r2SCAN run on La2PtZn in Amm2 finished: theoretical density = 8.483 g/cm^3, avg. NN distance rNN = 2.955 Å, a-axis length = 4.570 Å, unit-cell edge length b = 4.047 Å, lattice parameter c = 11.39 Å, average distance from the La site to its 7 nearest neighbors = 3.160 Å
r2SCAN run on CaMg3O2S2 in C2, #5 finished: low-frequency dielectric constant = 10.3
r2SCAN run on Rb2PdOSe in Imm2, +3.6% shear strain between [010] and [001] finished: total energy per atom referenced to zero strain = 0.595 meV atom⁻¹, shearing stress = 0.218 GPa
r2SCAN run on CoNiCuSn2 in P3m1, #156 (remark: without LO-TO splitting) finished: top zone-centre optical mode = 268 cm^-1
MACE-MPA-0+D3(BJ) (machine-learned potential) run on CuAlTe2 in I-42d, -1.5% biaxial strain in the (100) plane finished: lowest Γ-point phonon frequency excluding acoustic modes (imaginary reported as negative) = 51.63 cm^-1
SevenNet-l3i5 (machine-learned potential) run on Zr4AuIn3 in P4/mmm, #123 finished: ΔHf = -0.37 eV per atom
HSE06 run on CuAlS2 in P6_3/mmc, #194, +2.4% strain along the [11-20] axis, no transverse cell relaxation finished: calculated energy gap = 2.45 eV; vs expt.: unstrained CuAlS2 (chalcopyrite, I-42d): band gap = 3.49 eV (direct)
PBEsol run on InPO4 in I4_1/amd, #141 finished: B0 = 150 GPa; vs expt.: InPO4 (Cmcm): bulk modulus = 97 GPa (powder, synchrotron XRD in a diamond anvil cell)
SCAN+rVV10 run on TiSe2 in P6_3mc, #186 finished: electronic density of states near the Fermi level (within about 0.2 eV) = 0.260 states/eV per atom
r2SCAN+SOC run on Nb6PtGa in Pm-3, #200 finished: electronic density of states near the Fermi level (within about 0.2 eV) = 1.359 states/eV per atom
PBEsol run on Sr2Mg2Au2SiGe3 in C2, #5 finished: electronic density of states near the Fermi level (within about 0.4 eV) = 0.237 states/eV per atom, polycrystalline shear modulus in the Voigt-Reuss-Hill approximation = 40.54 GPa, E_VRH = 101.4 GPa, maximum zone-centre phonon frequency ω_max of the modelled cell = 350.3 cm^-1, formation energy referenced to the I-4m2 phases of SrMgAuSi2 and SrMgAuGe2 = -1.142 meV atom⁻¹, polycrystalline Poisson's ratio ν (Hill average) = 0.251
HSE06 run on MgPd2Zn in P4/mmm finished: ΔHf = -0.80 eV per atom
r2SCAN run on Nb4N5 in I4/m, -0.75% uniaxial strain along [100] finished: electronic density of states near the Fermi level (within about 0.2 eV) = 0.198 states/eV per atom, total energy per atom referenced to zero strain = 0.977 meV atom⁻¹, σ (uniaxial, tension positive) = -3.740 GPa
PBEsol run on D03-ordered Fe3Al, (001) plane strained biaxially by +1% finished: lowest Γ-point phonon frequency excluding acoustic modes (imaginary reported as negative) = 210.0 cm^-1
WC run on zinc-blende CdS in F-43m, #216, (110) plane strained biaxially by +1% finished: average volume per atom = 24.9 A^3/atom; vs expt.: unstrained CdS (F-43m): volume = 24.81 Å³/atom (diffraction)
SCAN run on Si5C in P-6m2, #187, -2% axial strain in the [1-100] direction finished: calculated energy gap = 0.00 eV
r2SCAN run on Hg4Se3Te in R3m, #160, (11-20) plane strained biaxially by +2.4% finished: lowest Γ-point phonon frequency excluding acoustic modes (imaginary reported as negative) = 17.77 cm^-1
PBEsol run on Mo2Cr3Fe in R-3m, #166, 4 GPa finished: average volume per atom = 12.2 A^3/atom
PBEsol run on SrLa2S2F4 in I4/mmm, #139, (001) plane strained biaxially by -0.5% finished: lowest Γ-point phonon frequency excluding acoustic modes (imaginary reported as negative) = 72.77 cm^-1
HSE06 run on CoCu2In2 in P3m1, #156, 16 GPa finished: magnetic moment per atom = 0.32 μB per atom
r2SCAN run on BaIn2 in P6_3/mmc, #194 finished: average volume per atom = 33.1 A^3/atom
RPA@PBEsol run on ZrCo2Zn in Fm-3m, #225 (remark: doubtful: it includes the strain energy of another functional's geometry) finished: ΔHf = -0.23 eV per atom
HSE06 run on Ca2RhLiN in P4/mmm, on the lattice of Ca2RhAgN finished: calculated energy gap = 0.00 eV
HSEsol run on Ca3ZnAl3Cd2 in P-62m finished: calculated energy gap = 0.00 eV